Calculated properties

| crystal | space group | system | lab value | method | remark | result |
|---|---|---|---|---|---|---|
| Bi2FeMgO6 | R3 | Ca atom occupying a Mg lattice site, substitution level 1/4 | - | r2SCAN | - | density of electronic states g(E) within roughly 0.4 eV on either side of the Fermi level 0.113 states/eV per atom |
| Ga4NP2Sb(11-20) surface | P3m1 | 7.6-Å-thick slab | - | SOGGA | doubtful: it includes the strain energy of another functional's geometry | surface energy γ 0.26 J/m2 |
| PtTeY2(10-10) surface | R-3m | 10.6-Å-thick slab | - | HISS | - | electron work function 3.40 eV |
| La3RhSe2 | I4/mmm | (110) surface, 12.1 Å film | - | BEEF-vdW | - | electron work function 2.90 eV |
| BiGaSb2Te6 | P1 | freestanding sheet, 1 monolayer | - | r2SCAN+rVV10 | doubtful | E_vac − E_CBM 4.58 eV |
| pyrite-type PbO2 | Pa-3 | - | PbO2 (β, P42/mnm): optical gap 1.7 eV | HISS | - | calculated maximum gap around the Fermi energy 0.819 eV; calculated electronic gap between occupied and empty levels 0.819 eV |
| FeSi2 | P4/mmm | Ni substituting for Si, 1 in 16 | - | AM05 | - | density of electronic states g(E) within roughly 0.4 eV on either side of the Fermi level 0.412 states/eV per atom |
| AlMo4TiW2 | R-3m | Ta atom occupying a Mo lattice site (next to 1 Al, 3 Ti and 4 W), substitution level 1/16 | - | r2SCAN | - | unit cell dimension a 4.457 Å; unit-cell edge length c 21.78 Å; mean dopant-site bond length (CN = 8) 2.775 Å; relative change in volume per atom 0.529 % |
| MgPSn | P4/nmm | - | - | r2SCAN | - | density of electronic states g(E) within roughly 0.2 eV on either side of the Fermi level 0.227 states/eV per atom |
| BaP2Pt2 | I4/mmm | neutral Ba-site vacancy, pure-element reservoirs, 25-atom supercell | - | LDA | doubtful: it includes the strain energy of another functional's geometry | formation enthalpy 5.03 eV |
| Ba3Cu2Si4 | C2/m | neutral Si on the Cu site, pure-element reservoirs, 27-atom supercell | - | PBEsol | - | formation enthalpy -0.69 eV |
| Ba3MgFe2O9 | P-3m1 | neutral O vacancy (next to 2 Fe), 30-atom cell, from the pure elements | - | HSE06 | doubtful: it includes the strain energy of another functional's geometry | formation enthalpy -0.95 eV |
| Ga3LaZn | I4mm | neutral La on the Zn site, supercell size: 25 atoms | - | r2SCAN | - | density of electronic states g(E) within roughly 0.4 eV on either side of the Fermi level 0.321 states/eV per atom |
| HfInPd | P31m | Pb atom occupying an In lattice site, substitution level 1/9 | - | r2SCAN+SOC | doubtful: it includes the strain energy of another functional's geometry | substitution energy E_sub 0.79 eV |
| Cu2GeS3(010) surface | Fdd2 | 5.6-Å-thick slab | bulk Cu2GeS3 (Cc): band gap 1.65 eV (powder, 295 K, quantum-efficiency edge) | HSE12s | - | calculated Eg (direct) 1.382 eV |
| IrB3 | P-6m2 | (11-20) surface, 4.4 Å film | - | LDA | - | density of electronic states g(E) within roughly 0.2 eV on either side of the Fermi level 0.426 states/eV per atom |
| PtS6SnV | Cm | - | - | PBEsol | doubtful: it includes the strain energy of another functional's geometry | heat of formation -0.53 eV/atom |
| WPt2Ge3 | Pmc21 | - | - | PBEsol | - | incompressibility 193 GPa |
| RhPdZnGa | P4mm | (110) surface, 8.6 Å film | - | r2SCAN | - | density of electronic states g(E) within roughly 0.2 eV on either side of the Fermi level 0.335 states/eV per atom |
| In2O5Si | P-1 | neutral Si-site vacancy (site 1 of 2), supercell size: 32 atoms | - | r2SCAN+D3(BJ)-ATM | - | calculated maximum gap around the Fermi energy 1.240 eV; calculated electronic gap between occupied and empty levels 1.240 eV |
| Cl3K | P-1 | - | - | DD-r2SCANH | - | calculated maximum gap around the Fermi energy 5.252 eV; calculated electronic gap between occupied and empty levels 5.252 eV |
| As7Ga2In5 | R3m | neutral As-site vacancy (site 3 of 7), supercell size: 42 atoms | - | HSE06 | doubtful | M_tot per cell 0.500 μB; maximum local spin moment 0.087 μB |
| FeNV3 | Cmcm | - | - | SG4 | - | volume per atom 10.8 Å³/atom |
| Cd4MgSe2Te3 | Cm | neutral Cd-site vacancy (next to 4 Te), supercell size: 30 atoms | - | HSE12s | doubtful: the moment doesn't fit the electron count, so bands are partly filled on this k-mesh | calculated maximum gap around the Fermi energy 0.921 eV; calculated electronic gap between occupied and empty levels 0.000 eV; M_tot per cell 1 μB; maximum local spin moment 0.152 μB |
| K2S2Sc2SeTe | Cm | - | - | MACE-MPA-0 (machine-learned potential) | - | incompressibility 34 GPa |
| Ba2TaN3 | C2/c | (001) surface, 13.2 Å film | - | HSE12s | doubtful: it includes the strain energy of another functional's geometry | surface energy γ 0.71 J/m2 |
| Ge2PdSrZn(100) surface | I-4m2 | 8.5-Å-thick slab | - | OFR2 | doubtful: it includes the strain energy of another functional's geometry | surface energy γ 1.04 J/m2 |
| CSi3Sn(11-20) surface | R3m | 5.5-Å-thick slab | - | HSE06 | - | calculated bandgap 0.00 eV |
| La2Ni3Si4Zn | P-4m2 | neutral Si on the Ni site (4-fold site), supercell size: 30 atoms | - | HSE06 | - | density of electronic states g(E) within roughly 0.4 eV on either side of the Fermi level 0.267 states/eV per atom |
| Cs2HSbSn | P-1 | neutral Sb interstitial, pure-element reservoirs, 30-atom supercell | - | PBEsol | - | formation enthalpy 0.88 eV |
| CrHfCN | Cm | neutral Cr vacancy, 32-atom cell, from the pure elements | - | mBEEF | doubtful: it includes the strain energy of another functional's geometry | formation enthalpy 4.57 eV |
| C2TeY4 | R-3m | - | - | PET-MAD-S 1.6 (machine-learned potential) | - | volume per atom 23.2 Å³/atom |